monoclinic GeZn2O3 in C2 by MACE-MPA-0 (machine-learned potential) -> formation energy -1.37 eV/atom
α-cristobalite GeO2 by PBEsol -> electron effective mass 0.45 m_e
W2Se3S, free-standing 2D crystal, +3% uniaxial strain along the shortest lattice vector, other dimensions fixed by HSE06@PBE -> calculated band gap 1.88 eV
Ag2CO3 in P21/m, +4.5% biaxial strain in the (100) plane by PBEsol -> energy relative to the unstrained cell 15.95 meV/atom, mean in-plane stress, positive in tension 4.105 GPa
hexagonal ZrTi2 in P6/mmm, biaxially strained by +1.5% in the (0001) plane, cell otherwise fixed by PBEsol (remark: without LO-TO splitting) -> highest zone-center phonon 186 cm-1
HfZr2SiO8 in I-4 by SevenNet-0 (machine-learned potential) -> volume 11.0 Å³/atom
GaTe, free-standing 2D crystal by HSE03 -> electron affinity 3.70 eV
monoclinic PtCu3Sn4 in P2/m by vdW-DF-cx -> density of states within about 0.2 eV of the Fermi level 0.360 states/eV per atom
IrCo3GeSi3 in Pm, on the lattice of IrPt3GeSi3 by PBE -> calculated band gap 0.00 eV
orthorhombic CdZn11 in Pmm2, biaxial ε∥ = +1%, (100) plane by PBE (remark: doubtful) -> longest distance from Cd to its first shell of neighbours 3.008 Å
tetragonal Ta2O5 in I4/mmm by LDA -> lowest optical phonon at the zone centre (negative if imaginary) -180.4 cm⁻¹, mean electronic relative permittivity 4.212, long-wavelength refractive index (mean over directions) 2.052 [experiment: Ta2O5 (phase not stated): electronic permittivity 4.8, refractive index 2.24 (single crystal, at 514.5 nm)]
CoAl5 in R-3c by PBEsol -> density of states within about 0.4 eV of the Fermi level 0.556 states/eV per atom, shear modulus (Hill average) 22.14 GPa, Young's modulus (Hill average) 62.32 GPa, elastic constant C11 181.1 GPa, elastic constant C12 81.79 GPa, elastic constant C13 83.04 GPa
rhombohedral CaAl2SnO6 in R32, at 15 GPa by vdW-DF-cx (remark: doubtful) -> hole mass (harmonic mean over directions) 1.878 m_e
K2TiF6 in P-3m1, +4.5% shear strain between [11-20] and [1-100] by PBE (remark: doubtful) -> hole mass (harmonic mean over directions) 5.678 m_e
perovskite SrTaNO2 in I4/mcm by HSE06+D3(BJ) -> calculated band gap 2.08 eV [experiment: band gap 2.1 eV]
tetragonal ZnPbO2 in P4mm, +1% uniaxial strain parallel to [100] by optB88-vdW -> calculated smallest direct gap 2.062 eV
rhombohedral Pb4CdSeTe4 in R3m by PET-OMat-S (machine-learned potential) -> elastic constant C44 16.58 GPa, Poisson's ratio (Hill average) 0.380, longitudinal speed of sound in a polycrystal 2.537 km/s, transverse speed of sound in a polycrystal 1.115 km/s, elastic Debye temperature 116.9 K
trigonal GeSSe in P3m1 by PBE+D3 (remark: doubtful: so small a gap may close between the k-points) -> calculated band gap 0.06 eV
Al2PAs in Pmn21 by PBE (remark: doubtful) -> electron effective mass 0.33 m_e
In4TeS3, free-standing 2D crystal by PW91 (remark: doubtful) -> ionization potential 5.67 eV
BaSrZr2O6 in P4/mmm, +3.6% biaxial strain in the (001) plane by B3LYP -> calculated smallest direct gap 5.026 eV
BaCaZr2O6 in P4/mmm, at 5 GPa by rigid-ion Morse (force field) -> volume 14.0 Å³/atom
trigonal ReMoSe4 in P-3m1 by PBE+D3(BJ) -> density 8.517 g/cm³, mean distance to the nearest neighbour 2.522 Å, lattice constant a 3.266 Å, lattice constant c 25.24 Å, mean distance from the Re site to its 6 nearest neighbours 2.523 Å
PbSi5N8 in Pm by PBE -> volume 11.6 Å³/atom
ZrSSe, free-standing 2D crystal, +3% equibiaxial in-plane strain by GFN1-xTB (tight binding) -> hole mass (harmonic mean over directions) 0.557 m_e, energy relative to the unstrained cell 14.71 meV/atom, mean in-plane stress, positive in tension 1.753 N/m
In6AlN7 in C2/m by PBE -> lowest optical phonon at the zone centre (negative if imaginary) -244.9 cm⁻¹
tetragonal YInN2 in P4/mmm by PBEsol -> bulk modulus 166 GPa
pseudobrookite-type MgTi2O5, at 5 GPa by PBEsol -> lattice constant a 3.706 Å, lattice constant b 9.623 Å, lattice constant c 9.868 Å, density 3.775 g/cm³, mean distance to the nearest neighbour 1.875 Å [experiment: MgTi2O5 (Cmcm): a = 3.739, b = 9.719, c = 10.016 Å (powder XRD, on the paper's own axes); MgTi2O5 (Cmcm) at ambient pressure: density 3.58 g/cm³]
HfWTi2O8 in Pmm2 by PET-MAD-S 1.6 (machine-learned potential) -> volume 17.5 Å³/atom
tetragonal Sr2CuCrO4 in P4/mmm by revPBE (remark: not the ground state; doubtful: it includes the strain energy of another functional's geometry) -> formation energy -1.78 eV/atom
rhombohedral Mg2SnSiO6 in R3, biaxially strained by +3% in the (0001) plane, cell otherwise fixed by PBE0 -> calculated smallest direct gap 5.323 eV
hexagonal TaSiC2 in P63mc by vdW-DF-cx (remark: doubtful: it includes the strain energy of another functional's geometry) -> formation energy 0.09 eV/atom